When Sc2TiAs3 (I4/mmm) is calculated with r2SCAN meta-GGA, the mean atomic volume is 19.4 A^3/atom.
When Y2LuScS6 (C2/m) is calculated with r2SCAN meta-GGA, the mean atomic volume is 21.5 A^3/atom.
When BaGe2 (P4332) is calculated with HSE06 hybrid DFT, the mean atomic volume is 27.8 A^3/atom. Experiment gives BaGe2 (I41/amd) a volume of 27.76 Å³/atom (diffraction).
When Hf6Si2P (P-62m) is calculated with r2SCAN meta-GGA, the mean atomic volume is 18.4 A^3/atom.
When CoSbO4 (C2/c) is calculated with PET-OMat-S (machine-learned potential), the mean atomic volume is 13.4 A^3/atom.
When LaYCu2Si2 (P-3m1) is calculated with DFT (PBEsol), the mean atomic volume is 19.3 A^3/atom.
We ran SevenNet-0 (machine-learned potential) on Y4Sc3GaC4O4 (Pm) and found that its mean atomic volume is 15.3 A^3/atom.
We ran r2SCAN meta-GGA on La3CBi (Pm-3m) and found that its mean atomic volume is 28.5 A^3/atom.
When CrSb3S8 (R-3m) is calculated with r2SCAN+rVV10, the mean atomic volume is 22.2 A^3/atom.
When HfTaB4 (P6/mmm) is calculated with DFT (PBEsol), the mean atomic volume is 9.3 A^3/atom.
We ran DFT (PBEsol) on SrMg2P2 (P-3m1) and found that its mean atomic volume is 22.7 A^3/atom.
When face-centered cubic Rh is calculated with CHGNet 0.3.0 (machine-learned potential), the mean atomic volume is 14.2 A^3/atom. In the lab, it shows a volume of 13.75 Å³/atom (diffraction).
When Y2HfTi3Rh6 (I4mm) is calculated with r2SCAN meta-GGA, the mean atomic volume is 16.9 A^3/atom.
We ran r2SCAN+SOC on CaAu2GaGe (P4/nmm) and found that its mean atomic volume is 20.1 A^3/atom.
When Mn2CuCoSe4 (P-42m) is calculated with rSCAN (remark: doubtful), the mean atomic volume is 22.9 A^3/atom.
When Cs2Ca2H2Cl3F (Fmmm) is calculated with PET-MAD-S 1.6 (machine-learned potential), the mean atomic volume is 25.5 A^3/atom.
When SrMnSi (P4/nmm) is calculated with N12, the mean atomic volume is 22.7 A^3/atom.
When Y3IrNi2Al3 (P-62m) is calculated with r2SCAN+rVV10, the mean atomic volume is 18.4 A^3/atom.
When MgBe3Cd2Se6 (P1) is calculated with HSE06 hybrid DFT, the mean atomic volume is 22.0 A^3/atom.
We ran DFT (PBEsol) on Mg2ZrPb (P4/mmm) and found that its mean atomic volume is 21.6 A^3/atom.
When YSc2InN (P4/mmm) is calculated with PET-MAD-S 1.6 (machine-learned potential), the mean atomic volume is 19.4 A^3/atom.
When RbCa2Cl5 (Immm) is calculated with HSE06 hybrid DFT, the mean atomic volume is 27.7 A^3/atom.
When Ti2GeO6 (C222) is calculated with rigid-ion Morse (force field), the mean atomic volume is 18.5 A^3/atom.
When ordered ZnSe0.5Te0.5 (I-42d) is calculated with r2SCAN meta-GGA, the mean atomic volume is 25.3 A^3/atom.